At the r2SCAN+D3(BJ)-ATM level, NaBiS2 (space group R-3m) (at 4.5 GPa) shows a calculated direct band gap of 1.868 eV. Experiment gives NaBiS2 (alloy, Fm-3m) a band gap of 1.4 eV (nanostructure, optical absorption).
At the GFN1-xTB (tight binding) level, ordered Ge$_{0.375}$Si$_{0.625}$ (space group Cm) (+1.5% uniaxial strain along [100], other dimensions held) shows a calculated direct band gap of 0.529 eV.
At the DFT-PBEsol level, a free-standing 2D crystal of BiSbSe$_3$ shows a CBM depth below vacuum of 5.04 eV.
At the DFT-PBE level, A15 V$_3$Sn (+1.5% biaxial strain in the (001) plane) shows a volume per atom of 15.5 Å3/atom. In the lab, unstrained V3Sn (Pm-3n) shows a volume of 14.99 Å³/atom (diffraction).
According to GFN1-xTB (tight binding), Bi3Te2Se (space group P3m1) (-1.6% biaxial strain in the (0001) plane) has a total energy per atom referenced to zero strain of 2.734 meV atom⁻¹ and a mean biaxial stress (tension positive) of -0.923 GPa.
At the DFT-PBE level, Mg$_3$Cd$_3$S$_5$Se (space group P3m1) (+2.25% shear strain between [1-100] and [11-20]) shows an average nearest-neighbor distance ⟨d$_{NN}$⟩ of 2.515 Å, a d$_{min}$(Mg–first shell) of 2.461 Å and a first-shell Mg bond distance (max.) of 2.598 Å.
According to DFT-PBE, KLuS$_2$ (potassium lutetium sulfide) (space group R$\bar{3}$m) has an elastic modulus C$_{33}$ of 79.79 GPa and an elastic modulus C$_{44}$ of 26.93 GPa.
According to DFT (LDA), TaW$_3$Te$_8$ (space group Imm2) has a ΔE$_f$ of -0.07 eV/atom.
At the DFT-PBE level, PbS (lead sulfide) (space group Fm$\bar{3}$m) (on the lattice of PbSe) shows a Poisson's ratio ν$_H$ in the Hill approximation of 0.204, a longitudinal sound speed in the polycrystalline material of 3.131 km s⁻¹, an isotropic aggregate V$_S$ of 1.910 km s⁻¹ and a Θ$_D$ (elastic) of 202.0 K. In the lab, unstrained PbS (Fm-3m) shows a Poisson's ratio of 0.27 (polycrystal), a longitudinal speed of sound of 3.65 km/s (from the elastic moduli and density), a transverse speed of sound of 1900 m/s (300 K, ultrasonic pulse-echo) and a Debye temperature of 229 K (from elastic constants).
At the optB88-vdW level, ScGaAs$_2$ (space group R$\bar{3}$m) shows a calculated band gap of 0.00 eV.
At the DFT (r2SCAN) level, rocksalt gallium nitride shows a Poisson's ratio ν$_H$ in the Hill approximation of 0.226, a longitudinal sound speed in the polycrystalline material of 7.939 km s⁻¹, an isotropic aggregate V$_S$ of 4.723 km s⁻¹ and a Θ$_D$ (elastic) of 737.0 K. Experiment gives GaN (P63mc) a Poisson's ratio of 0.23 (biaxial strain, survey of literature data, x-ray lattice strain), a longitudinal speed of sound of 7.799 km/s (single crystal, average of measured single-crystal elastic constants), a transverse speed of sound of 4.444 km/s (single crystal, average of measured single-crystal elastic constants) and a Debye temperature of 653 K (single crystal, from elastic constants, average of measured single-crystal elastic constants).
According to vdW-DF, LaCd (space group Pm$\bar{3}$m) (on the lattice of LaZn) (remark: without LO-TO splitting) has a maximum zone-center phonon frequency (no LO-TO splitting) of 124 cm⁻¹.
According to DFT-PBE, Zn2CdO3 (space group Cmc21) (+1% biaxial strain in the (001) plane) has a lowest Γ-point phonon frequency excluding acoustic modes (imaginary reported as negative) of 74.71 cm⁻¹.
At the PET-MAD-S 1.6 (machine-learned potential) level, ScP2S4I (space group P4/mmm) shows a volume per atom of 24.5 Å3/atom.
At the SevenNet-l3i5 (machine-learned potential) level, BaPdO$_2$ (space group P4/mmm) shows a K$_0$ of 94 GPa.
At the EAM (force field) level, Fe$_2$Au$_3$ (space group I4/mmm) shows an elastic modulus C$_{44}$ of 63.63 GPa.